Formula & Space group & System & Functional & Remark & Result & observed \\
\hline
TaNbCSi & R3m & - & SevenNet-l3i5 (machine-learned potential) & - & volume 14.1 Å³/atom & - \\
NaSnN & P63mc & -2% uniaxial strain along [0001] & PBEsol & - & static dielectric constant 13.4 & - \\
Cu2Cd3MgO6 & P3m1 & +1.6% biaxial strain in (0001), no Poisson relaxation & PBEsol & - & density of states within about 0.4 eV of the Fermi level 0.305 states/eV per atom; energy relative to the unstrained cell 4.493 meV/atom; mean in-plane stress, positive in tension 3.590 GPa & - \\
Ni4PtPd2Fe & P4mm & - & MACE-MPA-0 (machine-learned potential) & - & elastic constant C44 111.4 GPa; Poisson's ratio (Hill average) 0.320; longitudinal speed of sound in a polycrystal 5.230 km/s; transverse speed of sound in a polycrystal 2.689 km/s; elastic Debye temperature 382.2 K & - \\
Ti2PbCaO6 & P4mm & - & PBEsol & - & computed band gap 1.71 eV & - \\
NiO & - & sheet & PBEsol & - & magnetic moment 0.53 μB/atom & - \\
FeCoB2 & Amm2 & - & WC & - & magnetic moment 0.20 μB/atom & - \\
CoAg & P4/mmm & - & WC & doubtful: it includes the strain energy of another functional's geometry & formation energy 0.47 eV/atom & - \\
GaCBr & P-3m1 & - & rev-vdW-DF2 & - & formation energy -0.05 eV/atom & - \\
CSi3 & P3m1 & 1.5 GPa & LDA & - & density of states within about 0.4 eV of the Fermi level 0.194 states/eV per atom & - \\
alpha-GeSe & Pnma & - & PW91 & doubtful: it includes the strain energy of another functional's geometry & energy relative to the rocksalt structure 9.07 meV/atom & - \\
TaNb3As2Bi2 & Pmm2 & [001] axis strained uniaxially by +3% & MACE-MPA-0 (machine-learned potential) & - & volume 20.5 Å³/atom & - \\
SiGe & R-3m & -0.5% equibiaxial strain in (11-20) & PBEsol & without LO-TO splitting & highest zone-center phonon 473 cm-1 & Si0.5Ge0.5 (diamond-type random alloy, Fd-3m): highest zone-centre phonon = 490 cm⁻¹ (film, 300 K, Raman scattering) \\
CdSrLi8B4O12 & P2/m & - & PBE & - & volume 10.6 Å³/atom & - \\
ScY & P-6m2 & [0001] axis strained uniaxially by -0.75% & PBEsol & - & lattice constant a 3.452 Å; lattice constant c 5.278 Å; density 4.082 g/cm³; mean distance to the nearest neighbour 3.307 Å; shortest distance from Sc to its first shell of neighbours 3.307 Å; longest distance from Sc to its first shell of neighbours 3.452 Å & - \\
hexagonal close-packed Ti & - & - & SevenNet-l3i5 (machine-learned potential) & - & volume 17.4 Å³/atom & volume = 17.64 Å³/atom (diffraction) \\
TaLiO3 & Pnma & - & r2SCAN & - & energy relative to the R3c structure 111.3 meV/atom & - \\
Fe3Co & Cmmm & -1.5% uniaxial strain along [001] & LDA & - & density of states within about 0.2 eV of the Fermi level 1.391 states/eV per atom; mean Fermi velocity 2.693 10⁵ m/s; spin polarisation near the Fermi level -8.36 %; largest spin moment on one atom 2.090 μB; energy relative to the unstrained cell 2.144 meV/atom; uniaxial stress, positive in tension -3.858 GPa & - \\
CsCl-type CoHf & - & 12 GPa & MACE-MPA-0 (machine-learned potential) & not the ground state & volume 14.6 Å³/atom & CoHf (Pm-3m) at ambient pressure: volume = 15.84 Å³/atom (diffraction) \\
Co2Ir & I4/mcm & - & PBE & - & density of states within about 0.2 eV of the Fermi level 1.390 states/eV per atom; spin polarisation near the Fermi level -35.97 %; largest spin moment on one atom 1.619 μB & - \\
SnRuSr2O6 & I4/m & 2.5 GPa & PBEsol & - & volume 12.4 Å³/atom & - \\
In2AlAs3 & C222 & - & r2SCAN & - & electron effective mass 0.06 m_e & - \\
Mg3Si2GeAs6 & P31m & - & MACE-MPA-0 (machine-learned potential) & - & shear modulus (Hill average) 13.01 GPa; Young's modulus (Hill average) 35.46 GPa; elastic constant C11 53.38 GPa; elastic constant C12 36.23 GPa; elastic constant C13 29.32 GPa; elastic constant C33 99.66 GPa & - \\
Sn3GeO8 & I-42m & - & SevenNet-l3i5 (machine-learned potential) & - & volume 11.3 Å³/atom & - \\